{"formula": "NdPdSb", "sg": "P63/mmc", "xc": "DFT-r2SCAN", "remark": "4f moments left out", "total magnetic moment per atom [μ_B/atom]": 0.00}
{"formula": "LuAlO3 (LuAP)", "sg": "R-3", "xc": "DFT-HSE06", "calculated band gap [eV]": 6.60}
{"formula": "La2Rh3", "sg": "Cmce", "xc": "r2SCAN+rVV10", "total magnetic moment per atom [μ_B/atom]": 0.00}
{"formula": "Ca3Au4", "sg": "Pmma", "xc": "DFT-PBE", "total magnetic moment per atom [μ_B/atom]": 0.00}
{"formula": "NiThTe (0001) surface", "sg": "P-3m1", "case": "spin-unpolarized", "xc": "r2SCAN+rVV10", "surface energy σ [J/m²]": 0.17}
{"formula": "PbZrSi2O8", "sg": "Pmma", "xc": "DFT-r2SCAN", "E_f [eV per atom]": -2.65}
{"formula": "SrZn", "sg": "Pnma", "case": "(210) surface", "xc": "DFT-r2SCAN", "energy barrier for dissociating gaseous NH3 on the surface (r²SCAN) [eV]": 0.23, "dissociation barrier of adsorbed NH3 (r2SCAN) [eV]": 0.99, "transition-state energy ETS for dissociative adsorption of NH3 (r²SCAN) [eV]": 0.23, "adsorption energy of the undissociated NH3 molecule with the r²SCAN meta-GGA [eV]": -0.76, "DFT-r2SCAN energy of side-by-side NH3 dissociation products [eV]": -1.26}
{"formula": "hexagonal boron nitride with substitutional carbon at B(-1,-1), B(0,0), B(1,1), N(-1,-1), N(-2,-2) and N(0,0), oxygen at N(-1,0) and beryllium at B(1,0) under an applied strain of (+1.8%, +1.8%)", "xc": "ΔSCF with r2SCAN", "E(triplet) − E(ground state) [eV]": 2.39}
{"formula": "CsPb4LaF12", "sg": "C2", "xc": "DFT-r2SCAN", "mean atomic volume [Å³ per atom]": 18.2}
{"formula": "Ge in Al39Ga9N48", "xc": "r2SCAN (Freysoldt)", "depth of the (+/−) level [eV]": 0.223, "effective correlation energy U_eff [eV]": -0.341, "vertical ionization energy of the defect [eV]": 1.85}
{"formula": "Ce in a {Y12}[Al5Ga3](Al7Ga5)O48 host", "xc": "DFT-PBEsol", "lattice parameter a of the host crystal [Å]": 12.096}
{"formula": "InPaO4", "sg": "P4/mmm", "xc": "DFT-r2SCAN", "E_f [eV per atom]": -2.97}
{"formula": "rock-salt CaTe", "sg": "Fm-3m", "xc": "r2SCAN+rVV10", "calculated band gap [eV]": 1.88, "experimental value": "optical gap 4.1 eV"}
{"formula": "LiSb2AsO8", "sg": "Cmmm", "xc": "DFT-HSE06", "calculated band gap [eV]": 2.56}
{"formula": "MgGa2S4", "sg": "P-3m1", "case": "(0001) surface", "xc": "HSE06, with the vacuum from r2SCAN+rVV10", "HSE06-calculated ionization energy (IE) [eV]": 6.20, "depth of the HSE06 conduction band edge below the vacuum level at the most stable surface [eV]": 3.78}
{"formula": "ReRh2Ir2", "sg": "P3m1", "xc": "DFT-r2SCAN", "E_f [eV per atom]": -0.09}